Simulation summary

With r²SCAN, we obtain for a PdF4(100) slab [#43] (remark: perhaps lowered by a distortion) a surface energy of 0.40 J/m2. With r²SCAN, we obtain for Co5Mn2Ca [#63] an energy of formation of -0.07 eV/atom. With r²SCAN, we obtain for Ti4LaSb12 [#204] a bulk modulus of 63 GPa. With r²SCAN+rVV10, we obtain for V2CaO6 [#64] a volume of 14.2 Å³/atom. Calculations on AlSbO4 [#113] with diffusion Monte Carlo on cohesion (with LDA's fixed nodes) yield a cohesive energy by diffusion Monte Carlo of 5.35 eV per atom. Calculations on a WV6O12(11-20) slab [#148] with r²SCAN yield a surface energy of 1.07 J/m2. With HSE, we obtain for RbBe2BO3F2 [#155] a computed band gap of 7.94 eV. Experimentally, it has an optical gap of 8.18 eV (UV absorption edge). Calculations on AuMoN [P21/m] with r²SCAN yield a volume of 12.8 Å³/atom. Calculations on AgLaSb2O5 [#127] with r²SCAN+rVV10 yield a computed band gap of 0.32 eV. With r²SCAN, we obtain for SnPdFe2 [#216] a net moment of 1.40 μB/atom. Calculations on FeCuBaF6 [#14] with r²SCAN+U yield an energy of formation of -2.85 eV/atom. Calculations on Au2V5Ge [#140] with r²SCAN yield an energy of formation of -0.12 eV/atom. With G0W0 from HSE06, we obtain for Sn4Na15IO18F2 [#3] (start: HSE06) a least direct gap by G0W0 from HSE06 of 3.54 eV and an excess of the least direct gap over the band gap by G0W0 from HSE06 of 0.00 eV. Calculations on B2 BePd with r²SCAN yield a density of 8.62 g/cm³, an energy above competing phases of -42 meV/atom, a cohesive energy of 4.53 eV/atom and a states at Fermi level of 0.46 per eV per atom. Measurements on it find a density of 8.54 g/cm³ (X-ray density). Calculations on spinel V2LiO4 with r²SCAN+U yield a largest atomic moment of 1.20 μB, a magnetisation of 0.50 T, a size of the spin polarisation at Fermi level of 100 % and a lead of parallel spins over the best other order of 10 meV per magnetic atom. With r²SCAN+U, we obtain for V4Si4O13 [P-1] a volume of 11.2 Å³/atom. With r²SCAN+rVV10, we obtain for a FeBiO3(10-10) slab [#185] an ionization energy of 4.81 eV. With r²SCAN+rVV10, we obtain for Hg3Tl2Te4 [#26] a net moment of 0.00 μB/atom. Calculations on Ge3N4 [#121] with r²SCAN yield a density of 5.44 g/cm³, an energy above competing phases of 133 meV/atom and a cohesive energy of 4.43 eV/atom. In the lab, Ge3N4 (phase not stated) shows a density of 5.25 g/cm³ (300 K). Calculations on NiPt5In2 [I4/mmm] with r²SCAN yield an energy of formation of -0.39 eV/atom. With r²SCAN+U, we obtain for MoNi2O6 [#60] an energy of formation of -1.31 eV/atom. With r²SCAN+rVV10, we obtain for HBO2 [#19] a net moment of 0.00 μB/atom. Calculations on Mn2Nb [#194] (double counting: fixed, bands: r2scan, kelvin: 600) with r²SCAN+DMFT at 600 K with a fixed double counting, paramagnetic yield a paramagnet's gap by DMFT of 0.0 eV, a paramagnet's largest lasting local moment along one axis by DMFT of 0.94 μB and a largest instantaneous local moment along one axis by DMFT of 2.27 μB. With PBEsol+DMFT at 600 K with a fixed double counting, paramagnetic, we obtain for Co5Si3 [#140] (double counting: fixed, bands: pbesol, kelvin: 600) a paramagnet's gap by DMFT of 0.0 eV, a mass enhancement by DMFT of 1.59, an electronic heat capacity coefficient γ by DMFT, per formula unit of 37.2 mJ/(mol K²), a paramagnet's largest lasting local moment along one axis by DMFT of 0.41 μB and a largest instantaneous local moment along one axis by DMFT of 1.40 μB. With r²SCAN, we obtain for Y2MgMoO6 [Pmmn] an energy of formation of -3.06 eV/atom. Calculations on MnSiN2 [#122] with r²SCAN yield a bulk modulus of 195 GPa. With r²SCAN, we obtain for TaLaBaO5 [#14] a volume of 15.3 Å³/atom. Calculations on Be3In2O4 [P42/nnm] with r²SCAN yield a net moment of 0.00 μB/atom. With r²SCAN, we obtain for WNbSrO6 [#31] (remark: the magnetic order is undecided) a largest atomic moment of 0.14 μB, a magnetisation of 0.03 T and a size of the spin polarisation at Fermi level of 16 %. With r²SCAN, we obtain for Li5N [#166] an energy of formation of -0.26 eV/atom. With r²SCAN, we obtain for the (10-14) surface of Ba2SbI [R-3m] a surface energy of 0.29 J/m2. With r²SCAN+rVV10, we obtain for Pd2Se3 [#148] (non-spin-polarized) a volume of 20.4 Å³/atom.